Computed values

| Compound | Symmetry | Case | observed | Functional | Remark | Result |
|---|---|---|---|---|---|---|
| Al3CuRu2 (010) | Cmmm | 6.2 Å thin film | - | DFT (r2SCAN) | - | mean distance to the nearest neighbour 2.525 Å; distance between the film's outermost nuclei 4.473 Å; shortest distance between two atoms 2.473 Å |
| V2SrO5 | Pmmn | - | - | r²SCAN+rVV10 | - | largest spin moment on one atom 0.762 μB |
| PdBaSbO6 | P312 | neutral interstitial H, 27-atom supercell | - | hybrid DFT (HSE06) | - | density of states within about 0.4 eV of the Fermi level 0.367 states/eV per atom |
| Ru3V2Ge2 (11-20) | R3m | 6.2 Å thin film | - | HISS | doubtful | electron affinity 4.40 eV |
| In2NiPt3La2 | P3m1 | - | - | DFT (PBEsol) | - | bulk modulus 99 GPa |
| Ir5Sc2P2 | P4/mmm | neutral Ir vacancy defect (12-fold site), 36-atom supercell | - | DFT (PBEsol) | - | density of states within about 0.4 eV of the Fermi level 0.409 states/eV per atom |
| GeO2 | C2/m | (100) surface, 13.7 Å film | bulk GeO2 (rutile, P42/mnm): band gap 4.68 eV (10 K, optical absorption) | DFT-LDA | - | computed smallest direct gap 2.472 eV |
| BiTi | P4/nmm | two-dimensional (2D) nanosheet, number of layers: 2 | - | r²SCAN+D3(BJ) | - | work function 4.34 eV |